Simulation summary

At the AM05 level, Cd$_{4}$SSe$_{3}$ in Cm (+2% [010] uniaxial strain) shows a computed lowest direct bandgap of 0.653 eV.
At the PBE level, CsYHf$_{2}$O$_{6}$ in P4/mmm shows a computed lowest direct bandgap of 3.242 eV.
According to HSE06, Pb$_{3}$ZnSe$_{4}$ in P3m1 has a computed lowest direct bandgap of 1.791 eV.
At the r2SCAN level, BaAl$_{2}$HfO$_{6}$ in P4/mmm shows a computed lowest direct bandgap of 2.983 eV.
At the HSE06@PBE level, ZnWO4 in P2/c (+1.5% uniaxial strain along [100]) shows a computed lowest direct bandgap of 4.807 eV.
At the HSE06 level, LaYH2O4 in Pm shows a computed lowest direct bandgap of 5.661 eV.
According to PBE0@PBE, Ba$_{3}$SrO$_{4}$ in Pm-3m ([110]–[001] shear strain: +1.5%) has a computed lowest direct bandgap of 4.404 eV.
According to PBEsol+D3(BJ), MgCd$_{2}$Te$_{3}$ in Imm2 has a computed lowest direct bandgap of 1.176 eV.
At the r2SCANh level, SrTiO$_{3}$ in R3m shows a computed lowest direct bandgap of 3.829 eV. Measurements on SrTiO3 (cubic perovskite, Pm-3m) find a smallest direct gap of 3.77 eV (single crystal, 300 K, spectroscopic ellipsometry).
At the rVV10 level, WMoO$_{6}$ in P2$_{1}$/m (-2% equibiaxial strain in (001)) shows a computed lowest direct bandgap of 1.837 eV.
According to HSE06@PBE, InGa$_{5}$N$_{6}$ in Cm (-0.5% equibiaxial strain in (001)) has a computed lowest direct bandgap of 2.500 eV.
At the PBE0@PBE level, Li2NbBiO6 in R-3 (-0.75% uniaxial strain along [0001]) shows a computed lowest direct bandgap of 4.011 eV.
At the SCAN level, BaSrTi$_{2}$O$_{6}$ in P4/mmm (-0.8% [001] uniaxial strain) shows a computed lowest direct bandgap of 2.392 eV. In the lab, BaSrTi2O6 (alloy, Pm-3m) shows a smallest direct gap of 3.96 eV (film, optical transmittance).
According to GW (G₀W₀@PBE), SnPtS$_{4}$ in P-3m1 ((0001) biaxial strain, ε$_{∥}$ = +2.25%, ε$_{⊥}$ = 0) has a computed lowest direct bandgap of 1.814 eV.
At the HSE03 level, LiBaBiTeO$_{6}$ in F-43m shows a computed lowest direct bandgap of 2.564 eV.
At the PBEsol level, GaAlN2 in Pmc21 (-3% uniaxial strain along [010], other dimensions held) shows a computed lowest direct bandgap of 3.090 eV.
According to PBEsol, In$_{2}$Te$_{5}$ in I4/m has a computed lowest direct bandgap of 0.823 eV.
At the RPBE level, HfTiO$_{4}$ in Pmn2$_{1}$ (+3% strain along [010], no Poisson relaxation) shows a computed lowest direct bandgap of 3.483 eV.
At the PBE level, TaNb2VO10 in Pm (+1.5% uniaxial strain along [100]) shows a computed lowest direct bandgap of 2.139 eV.
At the PBE+D3(BJ) level, Pb3ZnS4 in R-3m (at 2 GPa) (remark: doubtful: the gap is so narrow that the bands may be crossed or inverted) shows a computed lowest direct bandgap of 0.374 eV.
At the r2SCAN+SOC level, BaPbHf$_{2}$O$_{6}$ in P4/mmm (-1.6% equibiaxial strain in (001)) shows a computed lowest direct bandgap of 3.077 eV.
At the HSE06@PBE level, Cs$_{2}$GeF$_{6}$ in Fm-3m shows a computed lowest direct bandgap of 8.727 eV.
According to HSE06@PBE, Ba2Ta2O7 in Imma (+2.25% biaxial strain in the (010) plane, other dimensions held) has a computed lowest direct bandgap of 5.079 eV.
According to r2SCAN, BiAlO3 in I4/mcm (on the lattice of LuAlO3) has a computed lowest direct bandgap of 2.282 eV.